Computed values

Ta2Mn3Be (No. 166)
functional: OFR2
ΔH_f: -0.25 eV per atom

MgZnSi (F-43m)
functional: GAM
ΔH_f: 0.45 eV per atom

TiWRu6 (No. 123)
functional: DFT-PBEsol
ΔH_f: -0.10 eV per atom

CaBi2ZrO6 (No. 148)
functional: SCAN+rVV10
ΔH_f: -2.40 eV per atom

Mg3ZnS4 (R-3m)
functional: DFT-PBEsol
ΔH_f: -1.25 eV per atom

LuScO2S (No. 99)
functional: WC
ΔH_f: -3.10 eV per atom

Mg2CdZnTe4 (No. 25)
functional: vdW-DF3-opt1
ΔH_f: -0.62 eV per atom

barium metavanadate (BaV2O6) (No. 55)
functional: DFT-PBEsol
ΔH_f: -2.60 eV per atom
lab value: BaV2O6 (C222): formation enthalpy -2280 kJ/mol (298 K, thermochemical tables)

In2ZrN2 (No. 166)
functional: optB88-vdW
ΔH_f: -0.76 eV per atom

NbMo5 (No. 65)
functional: DFT-HSE06
ΔH_f: -0.07 eV per atom

Mo6Sn2O (No. 225)
functional: r2SCAN+rVV10
ΔH_f: -0.08 eV per atom

Cu2Ag2SnSb (P4mm)
functional: r2SCAN+rVV10
ΔH_f: 0.09 eV per atom

Hf3TaCN3 (Immm)
functional: DFT-PBEsol
ΔH_f: -1.53 eV per atom

Cd2SeTe (P4/nmm)
functional: PET-OMat-S (machine-learned potential)
ΔH_f: -0.37 eV per atom

HgZn7S6Se2 (No. 156)
functional: DFT-r2SCAN
ΔH_f: -0.84 eV per atom

Y4As3Sb (No. 65)
functional: DFT-r2SCAN
ΔH_f: -1.71 eV per atom